Q: What does r2SCAN give for orthorhombic YRhWO$_{6}$ (Pna2$_{1}$)?
A: The mean atomic volume is 11.7 Å³ per atom.

Task: estimate the r2SCAN result for tetragonal CoAl$_{2}$ (I4/mmm).
Answer: mean atomic volume 14.8 Å³ per atom

Q: What does r2SCAN+U give for CsFeO2 (P212121)?
A: The mean atomic volume is 18.7 Å³ per atom.

Q: What does r2SCAN give for MnAuSn (F-43m)?
A: The mean atomic volume is 21.3 Å³ per atom.

Task: estimate the r2SCAN result for orthorhombic CaV$_{4}$CoInSi (Pmma).
Answer: mean atomic volume 17.2 Å³ per atom

Q: What does r2SCAN give for orthorhombic ZrTi$_{2}$N$_{4}$ (Pnma)?
A: The mean atomic volume is 10.6 Å³ per atom.

Task: estimate the r2SCAN+rVV10 result for monoclinic ZrMo$_{2}$O$_{8}$ (C2/m).
Answer: mean atomic volume 14.3 Å³ per atom
In experiments on ZrMo2O8 (C2/c), the volume is 13.00 Å³/atom (diffraction).

Q: What does r2SCAN give for LaRhH3 (Pm-3m)?
A: The mean atomic volume is 10.9 Å³ per atom.

Task: estimate the r2SCAN result for monoclinic YPdRuO$_{5}$ (P2$_{1}$/m).
Answer: mean atomic volume 12.8 Å³ per atom

Q: What does r2SCAN+U give for CoWO3(BO3) (C2/m, #12)?
A: The mean atomic volume is 13.2 Å³ per atom.

Q: What does r2SCAN+rVV10 give for monoclinic FeCuAsI (P2$_{1}$)?
A: The mean atomic volume is 20.5 Å³ per atom.

Task: estimate the r2SCAN result for rhombohedral La$_{2}$HfO$_{4}$ (R3m).
Answer: mean atomic volume 17.8 Å³ per atom